DFT results

With GGA-PBEsol, we obtain for ordered In<sub>0.4</sub>Al<sub>0.6</sub>P [I-4m2] a bulk modulus K of 79 GPa. Calculations on Zn<sub>2</sub>CuMg [P4/mmm] with HSE yield a density of states N(E) averaged over approximately E<sub>F</sub> ± 0.2 eV of 0.208 states/eV per atom and a Fermi-surface average of v<sub>F</sub> of 11.72 10⁵ m/s. With PBEsol0, we obtain for AgRb<sub>2</sub>CsF<sub>4</sub> [Imm2] a calculated energy gap of 4.69 eV. With PBEsol+DMFT, we obtain for CoS [F-43m] a largest local d moment surviving at long times in the paramagnet of 0.430 μ_B, a maximum instantaneous local moment of a d shell of 1.551 μ_B and a mass enhancement m*/m of 1.584. With HSE, we obtain for PdK<sub>2</sub>O<sub>2</sub> [Cmc2<sub>1</sub>] an average electron effective mass of 1.76 m₀. Calculations on Pt<sub>3</sub>PdNb<sub>2</sub>Ti<sub>6</sub> [I4mm] with TPSS (remark: doubtful: it includes the strain energy of another functional's geometry) yield a formation enthalpy of -0.55 eV atom⁻¹. With r2SCAN+D3(BJ), we obtain for SnCuCa<sub>2</sub>N [P4/mmm] an average volume per atom of 19.6 Å³/atom. With PET-OMAD-S+D3(BJ) (machine-learned potential), we obtain for Bi3GaSe6 [R3m] a min. optical phonon freq. at Γ (imag. as negative) of 25.92 cm⁻¹. Calculations on AgH<sub>4</sub>MoNS<sub>4</sub> [I-4] with rMGGAC yield a calculated energy gap of 1.68 eV. With HSE, we obtain for Al<sub>8</sub>YCa<sub>3</sub> [P3m1] a calculated energy gap of 0.00 eV. With GGA-PBEsol, we obtain for NaAlS2 [R-3m] a calculated minimum direct band gap of 3.009 eV. Calculations on In2PAs [R3m] (+2% biaxial strain in the (0001) plane) with GGA-PBEsol (remark: doubtful: the gap is so narrow that the bands may be crossed or inverted) yield a calculated minimum direct band gap of 0.072 eV. Calculations on ordered Sn<sub>0.5</sub>Ge<sub>0.4</sub>Si<sub>0.1</sub> [Imm2] (under an applied pressure of 4 GPa) with r2SCAN+SOC yield a density of states N(E) averaged over approximately E<sub>F</sub> ± 0.2 eV of 0.042 states/eV per atom. With HSE, we obtain for Sn<sub>2</sub>TlPtBa [Imm2] a density of states N(E) averaged over approximately E<sub>F</sub> ± 0.2 eV of 0.353 states/eV per atom. With MS-B86bl, we obtain for Ca2SiSe5 [Cm] (remark: doubtful) an average electron effective mass of 0.39 m₀. Calculations on LuPb [Cmcm] (on the lattice of ScPb) with PET-MAD-S 1.6 (machine-learned potential) (remark: without LO-TO splitting) yield a highest Γ-point phonon frequency of 142 cm⁻¹. With r2SCAN+SOC, we obtain for GaV<sub>4</sub>AgC<sub>2</sub> [P-6m2] a formation enthalpy of -0.46 eV atom⁻¹. With r²SCAN, we obtain for wurtzite BeS [P63mc] (+1.5% biaxial strain in the (11-20) plane) a min. optical phonon freq. at Γ (imag. as negative) of 166.0 cm⁻¹. With M06-SX, we obtain for NiAs-type CuSn a calculated energy gap of 0.00 eV. Calculations on SmYO2Br2 [Imma] with GGA-PBEsol yield a magnetic moment per atom of 0.83 μ_B/atom. With HISS, we obtain for Ga<sub>2</sub>PtRh<sub>3</sub> [P2/m] (+1% (001) biaxial strain) an average volume per atom of 13.9 Å³/atom. Calculations on Zr3Sb2O3 [Cmcm] with r²SCAN yield a formation enthalpy of -1.92 eV atom⁻¹. With r2SCAN+D3(BJ), we obtain for NbS<sub>2</sub> [R3m] (same cell size and shape as NbSe<sub>2</sub>) (remark: without LO-TO splitting) a highest Γ-point phonon frequency of 375 cm⁻¹. In the lab, unstrained NbS2 (3-layer polytype, R3m) shows a highest zone-centre phonon of 450 cm⁻¹ (Raman spectroscopy). With LDA+SOC, we obtain for ScSb<sub>2</sub> [I4/mcm] a density of states N(E) averaged over approximately E<sub>F</sub> ± 0.2 eV of 0.727 states/eV per atom. With r²SCAN, we obtain for Pb<sub>4</sub>Mg<sub>3</sub>S<sub>7</sub> [R-3m] (uniaxially strained by +0.75% along [0001]) a unit-cell edge length a of 3.951 Å, a c of 70.60 Å, a density ρ of 5.877 g/cm3, an average nearest-neighbor distance ⟨d<sub>NN</sub>⟩ of 2.812 Å, a d<sub>min</sub>(Mg–first shell) of 2.674 Å and a largest Mg–ligand distance in the first coordination shell of 2.710 Å. With r²SCAN, we obtain for CdHg6S7 [R3m] (remark: without LO-TO splitting) a highest Γ-point phonon frequency of 286 cm⁻¹. Calculations on Al<sub>2</sub>Hg<sub>2</sub>ScBa [P-3m1] with AM05 yield a formation enthalpy of -0.42 eV atom⁻¹. Calculations on Ca<sub>4</sub>AsBiO [I4mm] with AM05 yield a hole eff. mass (directional harmonic avg.) of 0.255 m₀. With GGA-PBEsol, we obtain for InSr<sub>2</sub>NaI<sub>4</sub>Br<sub>2</sub> [P1] a formation enthalpy of -1.61 eV atom⁻¹. With vdW-DF-cx, we obtain for Pb6SSeTe4 [P3m1] (remark: doubtful) an average electron effective mass of 0.14 m₀. Calculations on Ta [Im-3m] (-1% (111) biaxial strain) with r²SCAN yield a basal-plane ρ<sub>e</sub>-ph at room temperature of 14.17 micro-ohm cm, a phonon-limited resistivity along the c axis at room temperature of 14.08 micro-ohm cm, a total EPC strength λ of 1.025 and an electronic MFP λ<sub>e</sub> (T = 300 K) of 3.379 nm. Experimentally, unstrained Ta (Im-3m) has a resistivity of 12.5 μΩ cm and an electron–phonon coupling constant of 0.69 (tunnelling). Experimentally, unstrained Ta (bcc, Im-3m) has a resistivity of 12.45 μΩ cm (298 K). With rVV10, we obtain for In<sub>2</sub>Se<sub>3</sub> [Cm] an average volume per atom of 27.1 Å³/atom. In the lab, In2Se3 (R-3m) shows a volume of 27.85 Å³/atom (diffraction).